{"formula": "NOClF4", "sg": "I4cm, #108", "case": "P = 0.5 GPa", "xc": "rev-vdW-DF2", "computed band gap [eV]": 1.90}
{"formula": "CaSb4", "sg": "P21/c", "xc": "HSE06", "computed band gap [eV]": 0.95}
{"formula": "CoGaB2O6", "sg": "R-3, #148", "case": "without spin polarization", "xc": "LDA+U", "computed band gap [eV]": 2.43}
{"formula": "Sn4S6SeTe", "sg": "R3m", "xc": "PBE0", "computed band gap [eV]": 1.76}
{"formula": "CO2-III", "sg": "Cmce", "xc": "HSE06+D3", "computed band gap [eV]": 8.34}
{"formula": "silyl fluoride", "sg": "P2_1/c, #14", "case": "[001], [010] shear strain component = +0.75%", "xc": "rVV10", "remark": "doubtful: the differences between the cells may be largely numerical noise or rounding", "computed band gap [eV]": 5.80}
{"formula": "In2AgP", "sg": "Cmcm, #63", "xc": "HSE06", "computed band gap [eV]": 0.00}
{"formula": "manganese diboride", "sg": "P6/mmm, #191", "case": "keeping the NbB2 lattice", "xc": "HSE06", "computed band gap [eV]": 0.00, "experiment": "unstrained MnB2 (P6/mmm): band gap 0 eV (a metal, no gap)"}
{"formula": "ordered Hf0.5Ti0.5NiSi", "sg": "Amm2, #38", "case": "(001) plane strained biaxially by +3%", "xc": "optB86b-vdW", "computed band gap [eV]": 0.00}
{"formula": "Cr6AlSi", "sg": "P4/mmm, #123", "xc": "r2SCAN-L", "remark": "doubtful", "computed band gap [eV]": 0.00}
{"formula": "TeAsBr", "sg": "P3m1, #156", "xc": "r2SCAN+D3(BJ)", "computed band gap [eV]": 1.13}
{"formula": "palmierite-type strontium orthovanadate", "case": "(10-10) plane strained biaxially by -1%", "xc": "LAK", "computed band gap [eV]": 4.34, "experiment": "unstrained Sr3V2O8 (R-3m): band gap 3.45 eV (powder, 295 K, UV-visible diffuse reflectance)"}